Computed values

## HfNiPt₂Si₄ (space group Pm)
GGA-PBEsol results
density of states N(E) averaged over approximately E_F ± 0.4 eV: 0.352 states/eV per atom

## ScNbO₄ (scandium orthoniobate) (space group C2/m), (110) surface, 11.1-Å-thick slab
HSE12s results
computed minimum direct band gap: 5.461 eV
expt.: bulk ScNbO4 (monoclinic wolframite-type, P2/c): band gap 4.8 eV (powder, UV-vis diffuse reflectance)

## MoSi₆Zr₂ (space group C222), (001) surface, 6.7-Å-thick slab
r²SCAN results
specific surface energy: 1.7 J m-2

## MgLaRh4 (space group F-43m), neutral Mg vacancy, 24-atom cell
HSEsol results
density of states N(E) averaged over approximately E_F ± 0.4 eV: 0.630 states/eV per atom